Compound & Symmetry & measured & Functional & Remark & Result \\
\hline
defect chalcopyrite ZnGa$_{2}$S$_{4}$ & - & - & DFT (PBE) & - & mean atomic volume 21.6 Å³ per atom \\
orthorhombic Rb$_{2}$CuVS$_{4}$ & Fddd & - & PBE0 & - & calculated E$_{g}$ 3.10 eV \\
calcite CaCO$_{3}$ & R$\bar{3}$c & formation enthalpy = -1206.9 kJ/mol, or -2.5018 eV/atom (calcite, 298 K) & r2SCAN+D4 & - & ΔH$_{f}$ -2.46 eV atom⁻¹ \\
orthorhombic I & - & band gap = 1.3 eV & r2SCAN meta-GGA & - & calculated E$_{g}$ 1.22 eV \\
pyrochlore Sn$_{2}$Ta$_{2}$O$_{7}$ & - & - & r2SCAN meta-GGA & - & E$_{coh}$ 6.18 eV atom⁻¹ \\
NH$_{4}$Cl phase III & - & - & PBE0 & - & C$_{33}$ 44.4 GPa; C$_{44}$ 10.0 GPa; C$_{66}$ 10.0 GPa \\
cubic ZrW$_{2}$O$_{8}$ & P2$_{1}$3 & - & r2SCAN+D3 & D3 may have made this false & ΔH$_{f}$ -2.64 eV atom⁻¹ \\
cubic LaH$_{2}$ & - & volume = 15.00 Å³/atom (diffraction) & HSE06+D3 & - & mean atomic volume 14.4 Å³ per atom \\
perovskite LaInO$_{3}$ & - & - & HSE06 hybrid DFT & - & ΔH$_{f}$ -2.60 eV atom⁻¹ \\
matlockite-type BaClF & P4/nmm & - & optB88-vdW & - & calculated smallest valence-to-conduction band separation at the same k-point 5.39 eV \\
rock-salt AgBr & Fm-3m & longitudinal speed of sound = 3.06 km/s (low temperature, LA phonon velocity near zone centre), Debye temperature = 140 K (calorimetric) & revTPSS & - & longitudinal elastic wave velocity 2.93 km s⁻¹; speed of sound (shear) 1.11 km s⁻¹; Debye temperature 125 K \\
corundum-type Cr$_{2}$O$_{3}$ & - & bulk modulus = 224 GPa (corundum) & vdW-DF2 & - & incompressibility 193 GPa \\
orthorhombic LaFeO3 & Pnma & a = 5.56, b = 7.851, c = 5.555 Å (295 K, powder XRD, on the paper's own axes) & PBE+D3 & - & length of lattice vector a 5.605 Å; b lattice parameter 7.842 Å; cell parameter along the c axis 5.529 Å \\
rhombohedral B$_{4}$C & R$\bar{3}$m & a = 5.6, c = 12.12 Å (rhombohedral boron carbide, hexagonal axes, X-ray diffraction) & vdW-DF-cx & - & length of lattice vector a 5.642 Å; cell parameter along the c axis 12.115 Å \\
rock-salt KCl & Fm-3m & Debye temperature = 230 K (sylvite) & r2SCAN0 & - & Debye temperature 242 K \\
rhombohedral CrF$_{3}$ & R$\bar{3}$c & - & r2SCAN+rVV10 & in its own antiferromagnetic order & magnetic moment 0.00 μB/atom \\
chalcopyrite ZnSiAs$_{2}$ & I$\bar{4}$2d & refractive index = 3.19 (chalcopyrite, at 10600 nm) & DFT (PBE) & of the electrons alone, at long wavelengths & index of refraction 3.63; double refraction 0.0537 \\
Aurivillius-phase SrBi$_{2}$Nb$_{2}$O$_{9}$ & Cmc2$_{1}$ & - & PBE0 & - & ΔH$_{f}$ -2.34 eV atom⁻¹ \\
scheelite-type BaMoO$_{4}$ & - & formation enthalpy = -370 kcal/mol (298 K) & HSE06 hybrid DFT & - & ΔH$_{f}$ -2.58 eV atom⁻¹ \\
orthorhombic Cs$_{2}$AgF$_{4}$ & Cmce & - & SCAN & - & ΔH$_{f}$ -2.35 eV atom⁻¹ \\
zinc-blende GaN & F-43m & zone-centre LO phonon = 742 cm⁻¹ (zincblende) & r2SCANh & - & maximum Gamma-point phonon wavenumber with the LO-TO correction 751 cm-1; long-wavelength LO phonon frequency ω$_{LO}$ 751 cm-1 \\
triclinic K$_{2}$Mo$_{2}$O$_{7}$ & P$\bar{1}$ & - & r2SCAN meta-GGA & - & E$_{coh}$ 5.24 eV atom⁻¹ \\
hexagonal La$_{5}$Ge$_{3}$ & P6$_{3}$/mcm & a = 8.958, c = 6.795 Å (Mn5Si3 type, x-ray diffraction) & DFT (PBE) & - & length of lattice vector a 9.035 Å; cell parameter along the c axis 6.931 Å \\
h-HoMnO$_{3}$ & - & volume = 12.43 Å³/atom (diffraction) & RPBE & - & mean atomic volume 12.8 Å³ per atom \\